Relaxed structures from a DFT study of interstitial Pd in TeO2 (P41212)

They can include metastable forms and reference structures, such as a clean host or a free molecule. Learned potentials proposed many of the starting structures, and made any amorphous part.

A periodic cell (O32PdTe16, charge +4), relaxed in r2SCAN with forces of up to 0.15 eV/Å left:
49
Lattice="-9.6885 0 0 0 -9.6885 0 -4.8443 -4.8443 7.7035" pbc="T T T"
Pd -7.09 -9.568 0.441
O -3.152 -1.345 0.373
O -3.091 -6.065 0.458
O -7.912 -5.947 0.497
O -8.155 -1.494 0.633
O -8.781 -8.752 1.141
O -4.05 -8.598 1.387
O -4.158 -3.684 1.441
O -9.098 -3.687 1.485
Te -2.583 -7.039 1.981
Te -7.384 -6.914 2.023
Te -2.64 -2.357 1.968
Te -7.526 -2.603 2.097
O -6.292 -10.27 2.271
O -11.058 -10.394 2.431
O -11.227 -5.414 2.591
O -6.272 -5.368 2.578
O -3.876 -11.409 3.221
O -8.817 -6.615 3.188
O -3.941 -6.633 3.253
O -8.588 -11.591 3.481
Te -5.047 -9.697 3.658
Te -9.902 -9.844 3.784
Te -4.899 -4.891 3.817
Te -9.911 -4.963 3.881
O -6.568 -8.328 4.236
O -6.532 -3.495 4.234
O -11.391 -8.496 4.311
O -11.471 -3.548 4.38
O -5.655 -10.743 5.117
O -10.437 -10.872 5.34
O -10.349 -6.031 5.37
O -5.457 -5.752 5.425
Te -7.083 -12.089 5.645
Te -11.932 -12.089 5.774
Te -11.945 -7.476 5.803
Te -7.203 -7.509 5.809
O -8.365 -9.072 6.244
O -8.235 -4.194 6.222
O -13.209 -9.06 6.265
O -13.028 -4.525 6.492
O -5.721 -12.748 6.895
O -5.943 -7.967 7.13
O -10.769 -7.987 7.185
O -10.881 -12.777 7.26
Te -5.073 -4.808 7.387
Te -14.381 -9.581 7.637
Te -9.302 -4.794 7.603
Te -9.532 -9.592 7.679

A periodic cell (O32PdTe16), relaxed in r2SCAN with forces of up to 0.53 eV/Å left:
49
Lattice="-9.6885 0 0 0 -9.6885 0 -4.8443 -4.8443 7.7035" pbc="T T T"
O -7.972 -6.052 0.438
O -3.112 -5.992 0.428
O -2.996 -1.32 0.426
O -8.194 -1.286 0.585
Pd -6.571 -9.179 1.087
O -3.777 -8.541 1.211
O -9.087 -3.748 1.401
O -4.168 -3.613 1.422
O -9.179 -8.423 1.465
Te -2.521 -7.075 1.869
Te -7.619 -2.483 1.941
Te -7.503 -7.034 1.991
Te -2.563 -2.343 1.972
O -6.208 -5.429 2.446
O -11.134 -5.349 2.45
O -11.061 -10.36 2.464
O -6.376 -10.543 2.737
O -3.825 -6.679 3.186
O -8.772 -11.659 3.34
O -3.793 -11.425 3.256
O -8.736 -6.498 3.349
Te -9.875 -9.854 3.831
Te -5.027 -9.811 3.817
Te -4.962 -4.991 3.804
Te -9.955 -4.881 3.835
O -11.393 -8.465 4.34
O -11.581 -3.578 4.313
O -6.429 -3.53 4.271
O -6.592 -8.488 4.372
O -5.54 -6.056 5.242
O -10.446 -10.884 5.292
O -5.407 -10.832 5.35
O -10.491 -5.982 5.271
Te -7.089 -12.189 5.7
Te -12.022 -12.212 5.807
Te -11.983 -7.382 5.771
Te -7.127 -7.389 5.787
O -8.201 -4.149 6.112
O -13.258 -9.019 6.249
O -8.434 -8.966 6.275
O -13.253 -4.161 6.388
O -10.742 -12.832 7.036
O -5.975 -12.678 7.152
O -5.971 -7.982 7.157
O -10.856 -7.914 7.179
Te -14.449 -9.614 7.58
Te -9.298 -4.816 7.553
Te -4.839 -14.333 7.696
Te -9.547 -9.545 7.681

A periodic cell (O32PdTe16, charge +1, atomic moments summing to 1 μB), relaxed in r2SCAN with forces of up to 0.25 eV/Å left:
49
Lattice="-9.6885 0 0 0 -9.6885 0 -4.8443 -4.8443 7.7035" pbc="T T T"
Te -9.691 -9.451 0.011
O -3.151 -6.038 0.438
O -2.9 -1.278 0.428
O -7.974 -5.988 0.461
O -8.017 -1.142 0.653
Pd -6.525 -9.224 1.068
O -4.014 -8.576 1.227
O -9.097 -3.619 1.359
O -4.148 -3.589 1.393
O -9.174 -8.352 1.453
Te -2.593 -7.123 1.881
Te -7.519 -6.979 1.99
Te -7.564 -2.461 1.973
Te -2.537 -2.35 1.987
O -11.129 -5.44 2.428
O -11.038 -10.377 2.479
O -6.233 -5.407 2.451
O -6.308 -10.491 2.716
O -3.869 -6.695 3.204
O -3.777 -11.442 3.265
O -8.712 -11.637 3.37
O -8.697 -6.492 3.368
Te -4.981 -4.983 3.812
Te -9.992 -4.889 3.821
Te -9.871 -9.865 3.861
Te -4.973 -9.818 3.878
O -11.406 -8.482 4.34
O -6.556 -8.488 4.35
O -11.617 -3.605 4.28
O -6.436 -3.507 4.267
O -10.44 -10.928 5.302
O -10.48 -5.996 5.259
O -5.573 -6.033 5.253
O -5.426 -10.86 5.37
Te -7.098 -12.181 5.702
Te -12.049 -12.233 5.787
Te -11.99 -7.396 5.765
Te -7.126 -7.399 5.761
O -8.201 -4.191 6.081
O -13.267 -9.027 6.235
O -8.418 -8.999 6.267
O -13.309 -4.14 6.356
O -10.816 -12.927 7.019
O -5.965 -7.964 7.132
O -6.025 -12.715 7.176
O -10.848 -7.909 7.168
Te -9.219 -4.928 7.496
Te -14.457 -9.567 7.597
Te -9.55 -9.541 7.673

A periodic cell (O32PdTe16, charge +3, atomic moments summing to 0.9 μB), relaxed in r2SCAN with forces of up to 0.20 eV/Å left:
49
Lattice="-9.6885 0 0 0 -9.6885 0 -4.8443 -4.8443 7.7035" pbc="T T T"
Pd -7.111 -9.555 0.423
O -2.991 -1.319 0.423
O -3.117 -6.056 0.458
O -7.935 -5.984 0.491
O -8.24 -1.448 0.663
O -8.99 -8.641 1.283
O -4.002 -8.58 1.381
O -4.154 -3.631 1.417
O -9.09 -3.717 1.475
Te -7.411 -6.952 2.015
Te -2.569 -7.044 1.958
Te -2.59 -2.388 1.991
Te -7.541 -2.585 2.051
O -6.249 -10.292 2.241
O -11.022 -10.42 2.462
O -11.182 -5.392 2.522
O -6.228 -5.419 2.511
O -3.832 -11.407 3.23
O -8.764 -6.568 3.25
O -3.87 -6.655 3.278
O -8.577 -11.599 3.469
Te -5.04 -9.728 3.647
Te -9.875 -9.841 3.811
Te -4.94 -4.949 3.838
Te -9.929 -4.946 3.867
O -6.583 -8.35 4.218
O -6.536 -3.529 4.223
O -11.394 -8.515 4.315
O -11.516 -3.56 4.376
O -5.657 -10.77 5.094
O -10.417 -10.9 5.34
O -10.426 -6.042 5.306
O -5.528 -5.878 5.363
Te -7.113 -12.116 5.626
Te -11.94 -12.095 5.787
Te -11.965 -7.459 5.78
Te -7.145 -7.464 5.781
O -8.367 -9.043 6.244
O -8.16 -4.206 6.238
O -13.203 -9.087 6.263
O -13.132 -4.438 6.527
O -5.765 -12.673 6.921
O -5.92 -7.987 7.112
O -10.871 -12.817 7.22
O -10.796 -7.948 7.176
Te -5.091 -14.378 7.545
Te -14.396 -9.598 7.62
Te -9.222 -4.842 7.626
Te -9.521 -9.558 7.668

A periodic cell (O32PdTe16, charge +2), relaxed in r2SCAN with forces of up to 0.25 eV/Å left:
49
Lattice="-9.6885 0 0 0 -9.6885 0 -4.8443 -4.8443 7.7035" pbc="T T T"
O -7.95 -6.045 0.446
O -8.093 -1.21 0.435
O -2.885 -1.202 0.398
O -3.107 -6.027 0.491
O -8.985 -8.439 1.411
O -4.139 -8.443 1.439
O -9.034 -3.725 1.407
O -4.067 -3.692 1.414
Te -7.734 -2.402 1.809
Te -7.441 -7.128 1.927
Te -2.221 -2.195 1.86
Te -2.571 -7.111 1.958
Pd -5.276 -2.259 2.152
O -10.948 -10.263 2.477
O -11.03 -5.497 2.486
O -6.2 -5.478 2.505
O -6.149 -10.281 2.782
O -3.605 -11.402 3.093
O -8.7 -11.555 3.296
O -8.616 -6.633 3.314
O -3.76 -6.651 3.351
Te -9.797 -9.774 3.93
Te -9.836 -5.004 3.855
Te -5.003 -5.01 3.884
Te -5.015 -9.498 4.083
O -11.36 -8.516 4.398
O -6.587 -8.398 4.421
O -11.41 -3.657 4.353
O -6.524 -3.617 4.436
O -10.304 -10.927 5.315
O -10.328 -6.082 5.332
O -5.402 -10.749 5.449
O -5.536 -6.075 5.355
Te -11.958 -12.269 5.787
Te -7.136 -12.198 5.803
Te -11.913 -7.375 5.805
Te -7.155 -7.309 5.899
O -13.286 -8.975 6.283
O -8.444 -8.988 6.278
O -13.273 -4.117 6.271
O -8.355 -4.09 6.311
O -10.829 -12.856 7.194
O -5.973 -12.648 7.229
O -10.862 -7.994 7.237
O -6.01 -8.011 7.217
Te -14.424 -9.698 7.584
Te -9.502 -14.352 7.698
Te -14.465 -14.282 7.653
Te -9.54 -9.633 7.667

A periodic cell (O32PdTe16, charge +2), relaxed in r2SCAN with forces of up to 0.12 eV/Å left:
49
Lattice="-9.6885 0 0 0 -9.6885 0 -4.8443 -4.8443 7.7035" pbc="T T T"
Te -9.483 -9.447 0.039
Te -4.936 -9.452 0.062
Te -4.836 -4.729 0.055
O -3.073 -1.096 0.256
O -3.215 -6.006 0.548
O -7.863 -5.871 0.512
O -7.982 -1.115 0.477
O -4.115 -3.51 1.287
O -8.895 -8.314 1.42
O -9.089 -3.483 1.363
O -4.314 -8.457 1.536
Te -2.5 -2.244 1.695
Te -2.556 -7.112 1.898
Te -7.356 -7.037 1.909
Te -7.454 -2.288 1.872
O -6.029 -10.404 2.275
O -10.875 -10.325 2.272
O -10.953 -5.578 2.391
O -6.008 -5.37 2.402
O -3.587 -11.347 3.114
O -8.467 -11.397 3.339
O -8.464 -6.502 3.323
O -3.67 -6.571 3.376
Te -4.88 -9.822 3.643
Te -9.863 -9.853 3.793
Te -9.858 -4.988 3.83
Te -4.827 -5.01 3.817
O -6.663 -8.83 4.274
O -11.48 -8.56 4.314
O -11.521 -3.772 4.331
O -6.684 -3.732 4.673
O -5.306 -11.1 5.04
O -10.416 -11.043 5.144
O -10.308 -6.142 5.238
O -5.575 -6.134 5.177
Te -12.014 -12.246 5.677
Te -7.333 -7.791 5.673
Te -11.978 -7.429 5.739
Te -6.933 -11.858 5.811
Pd -7.118 -5.074 6.083
O -8.565 -9.237 6.218
O -13.297 -8.956 6.248
O -13.302 -4.139 6.244
O -8.573 -13.517 6.499
O -6.163 -8.127 7.106
O -10.968 -12.741 7.212
O -10.862 -7.961 7.172
O -5.94 -12.454 7.293
Te -14.342 -9.557 7.692

A periodic cell (O32PdTe16, charge +1, atomic moments summing to 1 μB), relaxed in r2SCAN with forces of up to 0.22 eV/Å left:
49
Lattice="-9.6885 0 0 0 -9.6885 0 -4.8443 -4.8443 7.7035" pbc="T T T"
Pd -6.927 -9.464 0.429
O -2.923 -1.281 0.442
O -7.976 -6.074 0.46
O -3.164 -6.032 0.485
O -8.294 -1.331 0.725
O -4.012 -8.566 1.324
O -4.159 -3.595 1.394
O -9.307 -8.363 1.498
O -9.084 -3.752 1.457
Te -2.57 -7.105 1.917
Te -7.527 -7.123 1.955
Te -7.549 -2.501 2.007
Te -2.547 -2.383 1.963
O -6.209 -10.43 2.393
O -6.189 -5.534 2.435
O -10.991 -10.419 2.46
O -11.117 -5.443 2.458
O -3.747 -11.439 3.263
O -3.801 -6.691 3.289
O -8.672 -6.546 3.338
O -8.586 -11.607 3.469
Te -5.014 -9.816 3.723
Te -9.852 -9.805 3.807
Te -4.99 -5.029 3.799
Te -9.919 -4.944 3.824
O -6.512 -3.57 4.246
O -11.4 -8.488 4.311
O -6.607 -8.476 4.26
O -11.522 -3.582 4.311
O -5.546 -10.861 5.195
O -10.408 -10.857 5.281
O -10.451 -6.04 5.254
O -5.559 -6.045 5.273
Te -7.139 -12.162 5.638
Te -11.927 -12.118 5.744
Te -7.116 -7.437 5.745
Te -11.975 -7.412 5.766
O -8.18 -4.213 6.161
O -13.2 -9.067 6.282
O -8.403 -9.038 6.258
O -13.22 -4.167 6.528
O -10.702 -12.739 7.037
O -5.967 -12.632 7.085
O -5.941 -8.014 7.103
O -10.82 -7.909 7.16
Te -14.411 -9.612 7.617
Te -9.239 -4.859 7.579
Te -4.998 -14.242 7.697
Te -9.543 -9.558 7.672

A periodic cell (O32PdTe16), relaxed in r2SCAN with forces of up to 0.27 eV/Å left:
49
Lattice="-9.6885 0 0 0 -9.6885 0 -4.8443 -4.8443 7.7035" pbc="T T T"
Te -9.474 -9.585 0.001
Te -4.729 -4.794 0.039
Te -9.596 -4.877 0.185
O -7.818 -6.046 0.433
O -3.111 -6.087 0.484
O -3.049 -1.191 0.492
O -7.978 -1.215 0.566
O -4.126 -8.477 1.446
O -8.857 -8.408 1.383
O -4.097 -3.628 1.382
O -9.078 -3.76 1.644
Te -7.33 -7.115 1.9
Te -2.531 -2.271 1.949
Te -2.595 -7.138 1.964
Te -7.416 -2.324 1.982
O -6.091 -5.288 2.254
O -6.136 -10.433 2.449
O -10.968 -10.32 2.441
O -10.976 -5.522 2.519
O -8.511 -6.534 3.24
O -3.719 -11.41 3.318
O -3.782 -6.499 3.267
O -8.592 -11.461 3.35
Te -4.978 -4.723 3.66
Te -9.802 -9.853 3.847
Te -9.73 -4.944 3.795
Te -5.033 -9.822 3.86
O -6.571 -3.396 4.171
O -6.788 -8.76 4.361
O -11.429 -8.531 4.41
O -11.374 -3.722 4.401
O -5.823 -5.683 5.003
O -10.382 -10.957 5.257
O -5.426 -10.911 5.346
O -10.177 -6.14 5.268
Te -11.935 -12.287 5.799
Te -7.066 -12.185 5.775
Te -11.71 -7.284 5.773
Pd -4.678 -7.098 5.837
Te -7.15 -7.696 5.928
O -8.53 -9.163 6.225
O -13.155 -4.244 6.305
O -8.344 -4.12 6.286
O -13.425 -8.829 6.581
O -5.912 -12.825 7.107
O -10.784 -12.796 7.215
O -10.753 -7.951 7.237
O -6.359 -8.45 7.559
Te -9.462 -14.399 7.677

A periodic cell (O32PdTe16), relaxed in r2SCAN with forces of up to 0.20 eV/Å left:
49
Lattice="-9.6885 0 0 0 -9.6885 0 -4.8443 -4.8443 7.7035" pbc="T T T"
Te -4.82 -4.787 0.088
O -7.918 -5.932 0.447
O -3.122 -6.039 0.47
O -3.111 -1.28 0.486
O -7.899 -1.161 0.454
O -9.087 -3.554 1.344
O -4.037 -8.505 1.382
O -8.925 -8.432 1.386
O -4.14 -3.642 1.394
Te -2.437 -2.454 1.799
Te -7.41 -2.35 1.838
Te -7.343 -7.087 1.892
Te -2.518 -7.131 1.894
O -5.916 -10.613 2.36
O -10.971 -10.455 2.401
O -6.105 -5.352 2.402
O -10.973 -5.513 2.458
O -8.503 -11.42 3.248
O -8.523 -6.605 3.264
O -3.715 -6.594 3.264
O -3.514 -2.11 3.321
Te -4.692 -10.14 3.729
Te -9.805 -9.903 3.78
Pd -5.414 -7.795 3.851
Te -9.793 -5.039 3.862
Te -5.023 -4.727 3.866
O -6.645 -3.591 4.294
O -11.476 -8.633 4.385
O -7.048 -8.851 4.49
O -11.352 -3.822 4.469
O -10.247 -11.051 5.211
O -5.412 -11.059 5.235
O -10.249 -6.249 5.242
O -5.477 -5.843 5.279
Te -11.874 -12.275 5.78
Te -7.104 -12.189 5.782
Te -7.379 -7.57 5.822
Te -11.976 -7.455 5.756
O -13.373 -8.951 6.232
O -8.654 -9 6.334
O -8.377 -4.153 6.254
O -13.215 -4.098 6.297
O -10.775 -12.781 7.237
O -5.996 -12.791 7.182
O -6.166 -8.042 7.186
O -10.978 -8.034 7.263
Te -14.339 -14.393 7.674
Te -9.494 -14.414 7.664
Te -14.398 -9.595 7.667

A periodic cell (O32PdTe16, charge +2), relaxed in r2SCAN with forces of up to 0.17 eV/Å left:
49
Lattice="-9.6885 0 0 0 -9.6885 0 -4.8443 -4.8443 7.7035" pbc="T T T"
O -7.568 -1.13 0.338
O -7.864 -6.122 0.431
O -3.074 -6.038 0.453
O -3.263 -1.33 0.531
O -8.643 -3.73 1.148
O -8.936 -8.467 1.384
O -4.084 -8.463 1.396
O -4.344 -3.745 1.419
Pd -9.89 -2.269 1.552
Te -6.985 -2.105 1.835
Te -2.559 -7.139 1.904
Te -7.369 -7.171 1.966
Te -2.918 -2.493 1.967
O -10.965 -5.467 2.408
O -10.958 -10.415 2.463
O -6.192 -5.56 2.508
O -6.243 -10.152 2.605
O -8.548 -11.531 2.963
O -8.6 -6.691 3.302
O -3.705 -6.634 3.312
O -3.981 -11.517 3.354
Te -9.833 -9.667 3.822
Te -9.805 -5.022 3.812
Te -4.983 -5.019 3.846
Te -4.955 -9.73 3.989
O -11.386 -8.51 4.27
O -11.309 -3.616 4.315
O -6.523 -3.617 4.31
O -6.469 -8.424 4.521
O -10.189 -10.85 5.237
O -10.39 -6.105 5.259
O -5.529 -10.868 5.372
O -5.454 -6.027 5.372
Te -11.851 -12.202 5.729
Te -7.103 -12.294 5.775
Te -11.93 -7.404 5.759
Te -7.059 -7.347 5.945
O -13.258 -9.152 6.114
O -13.126 -4.059 6.211
O -8.319 -8.97 6.344
O -8.298 -4.24 6.285
O -10.693 -12.708 7.131
O -10.81 -8.072 7.095
O -5.923 -12.828 7.167
O -5.917 -7.917 7.387
Te -14.265 -14.327 7.589
Te -14.257 -9.782 7.581
Te -9.536 -9.692 7.578
Te -9.531 -14.346 7.652

A periodic cell (O32PdTe16, charge +3, atomic moments summing to 0.9 μB), relaxed in r2SCAN with forces of up to 0.24 eV/Å left:
49
Lattice="-9.6885 0 0 0 -9.6885 0 -4.8443 -4.8443 7.7035" pbc="T T T"
Te -4.663 -9.541 0
O -7.742 -0.968 0.512
O -3.119 -5.914 0.595
O -7.892 -5.924 0.675
O -2.929 -1.488 0.723
Pd -0.91 -2.028 0.811
O -9.012 -3.323 1.07
O -4.037 -8.476 1.406
O -9.047 -8.387 1.477
O -4.506 -3.615 1.473
Te -2.534 -7.11 1.939
Te -7.237 -2.171 1.906
Te -7.345 -7.143 2.055
Te -2.96 -2.716 2.233
O -10.893 -5.475 2.441
O -6.03 -10.357 2.47
O -6.104 -5.622 2.527
O -10.901 -10.696 2.569
O -8.424 -11.475 3.311
O -3.647 -6.657 3.397
O -8.507 -6.656 3.458
O -3.855 -11.542 3.618
Te -9.723 -9.912 3.837
Te -4.972 -5.067 3.928
Te -9.799 -5.027 3.894
Te -5.009 -9.804 3.975
O -11.367 -8.633 4.28
O -6.663 -8.47 4.27
O -6.503 -3.658 4.32
O -11.374 -3.648 4.363
O -10.188 -10.995 5.33
O -10.419 -6.13 5.29
O -5.681 -10.824 5.405
O -5.563 -6.118 5.353
Te -11.944 -7.529 5.693
Te -7.257 -7.405 5.703
Te -7.108 -12.354 5.786
Te -11.819 -12.214 5.795
O -13.194 -9.27 6.188
O -13.18 -4.098 6.231
O -8.419 -9.023 6.317
O -8.305 -4.337 6.3
O -5.969 -8.084 6.983
O -10.854 -8.054 7.138
O -10.716 -12.88 7.204
O -5.947 -12.909 7.194
Te -14.27 -9.736 7.648
Te -9.617 -9.638 7.635
Te -14.209 -14.3 7.69

A periodic cell (O32PdTe16, charge +2), relaxed in r2SCAN with forces of up to 0.25 eV/Å left:
49
Lattice="-9.6885 0 0 0 -9.6885 0 -4.8443 -4.8443 7.7035" pbc="T T T"
O -7.644 -5.956 0.371
O -7.938 -1.271 0.461
O -3.157 -1.188 0.492
O -3.329 -6.168 0.554
O -8.723 -8.569 1.177
O -9.013 -3.621 1.417
O -4.157 -3.616 1.426
O -4.43 -8.574 1.462
Pd -9.975 -7.115 1.567
Te -7.056 -6.947 1.864
Te -2.627 -2.293 1.935
Te -2.992 -7.322 1.999
Te -7.443 -2.324 1.993
O -11.041 -10.304 2.434
O -6.262 -10.404 2.54
O -11.029 -5.564 2.478
O -6.315 -5.31 2.635
O -8.645 -6.684 2.978
O -8.678 -11.527 3.325
O -3.773 -11.476 3.347
O -4.032 -6.66 3.399
Te -9.88 -9.855 3.838
Te -5.056 -9.853 3.877
Te -9.912 -4.829 3.85
Te -5.034 -4.883 4.018
O -11.393 -8.46 4.344
O -6.596 -8.449 4.333
O -11.465 -3.667 4.294
O -6.543 -3.576 4.558
O -10.461 -10.946 5.28
O -10.257 -6.01 5.265
O -5.532 -10.861 5.402
O -5.595 -6.021 5.407
Te -11.996 -12.241 5.774
Te -11.923 -7.353 5.759
Te -7.174 -7.443 5.806
Te -7.14 -12.181 5.976
O -13.341 -4.298 6.14
O -13.197 -8.901 6.242
O -8.367 -9.082 6.311
O -8.387 -4.121 6.379
O -10.88 -12.902 7.119
O -5.995 -7.978 7.193
O -10.758 -7.859 7.158
O -5.986 -12.765 7.412
Te -14.334 -9.484 7.621
Te -14.339 -4.934 7.605
Te -9.606 -4.827 7.62
Te -9.6 -9.5 7.681

A periodic cell (O32PdTe16, charge +2), relaxed in r2SCAN with forces of up to 0.25 eV/Å left:
49
Lattice="-9.6885 0 0 0 -9.6885 0 -4.8443 -4.8443 7.7035" pbc="T T T"
Te -9.525 -9.471 0.077
Te -4.894 -9.502 0.1
Te -9.503 -4.745 0.053
Te -4.869 -4.742 0.118
O -3.122 -1.118 0.376
O -7.863 -5.918 0.546
O -8.024 -1.129 0.531
O -3.228 -6.021 0.566
O -4.153 -3.558 1.384
O -9.071 -3.528 1.433
O -4.266 -8.456 1.537
O -8.95 -8.33 1.461
Te -2.537 -2.243 1.811
Te -2.55 -7.142 1.905
Te -7.471 -2.29 1.925
Te -7.378 -7.078 1.957
O -6.068 -10.371 2.349
O -10.925 -10.34 2.348
O -10.955 -5.575 2.411
O -5.99 -5.402 2.39
O -3.648 -11.369 3.23
O -8.498 -11.405 3.384
O -3.647 -6.589 3.391
O -8.476 -6.518 3.363
Te -4.929 -9.825 3.737
Te -4.783 -5.031 3.784
Te -9.884 -9.86 3.852
Te -9.88 -5.007 3.866
O -6.712 -8.785 4.339
O -11.507 -8.604 4.393
O -11.549 -3.79 4.38
O -6.669 -3.686 4.677
O -5.535 -6.137 5.144
O -10.405 -11.066 5.2
O -5.379 -11.036 5.166
O -10.334 -6.181 5.264
Te -12.015 -12.264 5.745
Te -7.34 -7.804 5.787
Te -12.003 -7.441 5.794
Te -7.015 -11.873 5.862
Pd -7.104 -5.144 5.964
O -8.601 -9.204 6.274
O -13.316 -8.975 6.31
O -13.333 -4.136 6.301
O -8.578 -13.621 6.455
O -10.944 -12.778 7.244
O -6.154 -8.14 7.196
O -10.897 -7.959 7.248
O -6.024 -12.498 7.343

A periodic cell (O32PdTe16, charge +1, atomic moments summing to 0.9 μB), relaxed in r2SCAN with forces of up to 0.24 eV/Å left:
49
Lattice="-9.6885 0 0 0 -9.6885 0 -4.8443 -4.8443 7.7035" pbc="T T T"
Te -4.627 -9.571 0.027
Te -9.471 -9.493 0.013
Te -9.45 -4.68 0
O -2.995 -1.328 0.426
O -3.096 -6.072 0.468
O -7.876 -6.001 0.466
O -7.883 -1.198 0.496
O -4.014 -8.511 1.443
O -4.08 -3.735 1.427
O -8.901 -3.585 1.44
O -8.9 -8.437 1.457
Te -2.556 -2.539 1.819
Te -7.368 -7.064 1.949
Te -7.301 -2.311 1.895
Te -2.528 -7.105 1.958
O -6.215 -10.257 2.464
O -11.008 -5.414 2.492
O -6.14 -5.431 2.49
O -10.794 -10.399 2.61
O -3.723 -11.614 3.143
O -3.735 -6.627 3.319
O -8.585 -6.549 3.284
O -8.43 -11.542 3.368
Te -9.784 -4.937 3.849
Te -9.479 -9.925 3.881
Pd -2.804 -9.926 3.889
Te -5.281 -9.585 3.943
Te -4.966 -4.958 3.892
O -6.767 -8.373 4.383
O -11.348 -3.625 4.399
O -6.497 -3.647 4.427
O -11.222 -8.402 4.498
O -5.621 -10.813 5.317
O -5.49 -6.085 5.317
O -10.264 -6.02 5.331
O -10.072 -10.936 5.378
Te -11.829 -12.22 5.836
Te -7.107 -12.277 5.858
Te -11.858 -7.273 5.878
Te -7.158 -7.253 5.917
O -13.18 -8.9 6.325
O -8.372 -8.937 6.332
O -8.294 -4.237 6.337
O -13.164 -4.08 6.329
O -10.695 -12.8 7.246
O -5.906 -12.753 7.24
O -5.97 -7.945 7.195
O -10.767 -7.885 7.296
Te -9.522 -9.609 7.649

A periodic cell (O32PdTe16, charge +1, atomic moments summing to 1 μB), relaxed in r2SCAN with forces of up to 0.26 eV/Å left:
49
Lattice="-9.6885 0 0 0 -9.6885 0 -4.8443 -4.8443 7.7035" pbc="T T T"
Te -9.652 -4.593 0.034
O -2.838 -6.093 0.44
O -3.121 -1.177 0.452
O -7.93 -1.122 0.469
O -7.994 -5.952 0.704
Pd -6.465 -4.382 1.089
O -3.996 -3.725 1.228
O -9.068 -8.446 1.367
O -4.112 -8.4 1.39
O -9.149 -3.462 1.46
Te -2.559 -2.274 1.881
Te -7.527 -7.303 1.987
Te -2.488 -7.185 1.986
Te -7.489 -2.139 1.988
O -11.079 -10.295 2.427
O -6.176 -10.255 2.452
O -10.962 -5.538 2.477
O -6.246 -5.659 2.726
O -3.817 -11.539 3.221
O -3.708 -6.579 3.278
O -8.641 -11.324 3.382
O -8.652 -6.799 3.407
Te -4.941 -9.828 3.82
Te -9.953 -9.734 3.827
Te -9.824 -5.023 3.883
Te -4.92 -4.972 3.889
O -11.582 -8.464 4.291
O -6.397 -8.354 4.271
O -11.369 -3.648 4.345
O -6.522 -3.652 4.356
O -10.436 -10.851 5.259
O -5.534 -10.881 5.26
O -10.401 -6.087 5.315
O -5.374 -6.021 5.376
Te -7.056 -7.331 5.702
Te -11.953 -12.239 5.762
Te -7.086 -12.243 5.761
Te -12.011 -7.401 5.796
O -8.168 -9.025 6.079
O -13.238 -4.174 6.238
O -8.396 -4.15 6.268
O -13.265 -8.986 6.379
O -10.774 -8.094 7.025
O -5.939 -12.81 7.142
O -10.824 -12.744 7.176
O -5.991 -7.868 7.179
Te -9.177 -9.773 7.493
Te -14.418 -14.406 7.606
Te -9.518 -14.372 7.684

A periodic cell (O64PdTe32, charge +1, atomic moments summing to 0.9 μB), relaxed in r2SCAN with forces of up to 0.12 eV/Å left:
97
Lattice="0 9.6885 -7.7035 9.6885 0 -7.7035 -9.6885 0 -7.7035" pbc="T T T"
O -1.302 9.028 -20.666
O 1.083 7.911 -19.773
Te -0.164 9.541 -19.255
Te 4.6 9.57 -19.249
O -1.77 5.996 -18.756
O -0.69 8.422 -17.825
O 4.033 8.519 -17.792
Te -2.257 7.109 -17.32
Te 2.533 7.1 -17.324
O 1.32 5.379 -16.914
O -3.62 5.507 -16.799
O -1.11 6.507 -15.952
O -1.172 1.817 -15.869
O 3.707 6.577 -15.948
Te 0.207 4.831 -15.496
Te 0.133 0.138 -15.383
O 1.77 3.57 -14.972
O -3.179 3.721 -14.866
O -3.275 8.431 -14.871
O -8.004 8.501 -14.915
O 6.568 8.531 -14.892
O 1.942 8.582 -14.946
O 0.86 5.95 -14.126
O -4.466 6.031 -14.002
O 5.51 6.107 -13.987
O 0.672 1.232 -13.946
Pd -0.427 7.478 -13.559
Te 2.275 2.528 -13.468
Te -2.607 2.587 -13.465
Te -2.956 7.197 -13.499
Te -7.461 7.403 -13.475
Te 7.118 7.422 -13.47
Te 2.576 7.558 -13.488
O -1.335 4.215 -12.959
O 3.551 4.158 -12.987
O -6.229 9.059 -12.953
O 3.659 9.133 -12.959
O -6.177 4.151 -12.927
O -1.364 9.177 -12.783
O 1.263 7.999 -12.199
O 1.115 3.109 -12.107
O 5.954 3.085 -12.063
O 5.976 7.95 -12.058
O -3.733 3.079 -12.034
O -3.9 7.859 -12.028
Te -0.17 4.697 -11.559
Te 4.694 4.705 -11.596
Te -5.017 4.704 -11.55
Te 4.776 9.595 -11.468
O 3.079 1.244 -11.079
O 3.079 6.032 -11.104
O -6.562 6.063 -11.08
O -1.773 1.133 -11.031
O -6.534 1.185 -11.017
O -1.738 6.019 -10.995
O -5.54 3.633 -10.093
O -0.689 3.554 -10.149
O 4.145 3.64 -10.13
O 8.99 3.594 -10.132
O 4.153 8.439 -10.137
O -0.654 8.487 -10.078
Te 2.51 7.114 -9.678
Te -7.12 2.311 -9.62
Te -2.278 2.256 -9.607
Te 2.534 2.31 -9.618
Te -2.281 7.138 -9.591
Te 7.37 2.373 -9.536
O -3.598 0.633 -9.098
O -8.423 0.711 -9.069
O 1.29 0.699 -9.143
O 6.125 0.725 -9.099
O -3.549 5.532 -9.096
O 1.237 5.518 -9.146
O 3.631 6.543 -8.274
O -1.151 1.682 -8.206
O -5.979 1.797 -8.213
O 3.692 1.784 -8.229
O -1.144 6.621 -8.18
Te 4.848 4.902 -7.82
Te 0.2 0.138 -7.706
Te -4.788 0.158 -7.707
Te 4.984 0.177 -7.705
Te -4.698 4.984 -7.707
Te 0.119 4.988 -7.714
O -3.108 3.655 -7.2
O 1.728 3.682 -7.197
O -4.194 1.235 -6.283
O 0.676 1.257 -6.283
O 5.513 1.288 -6.281
O 0.66 6.083 -6.282
Te -2.599 2.544 -5.77
Te 2.266 2.568 -5.766
O -1.308 4.154 -5.264
O 1.104 3.065 -4.362
Te -0.165 4.696 -3.871
Te -0.23 0.067 -3.702
O -1.78 1.24 -3.265
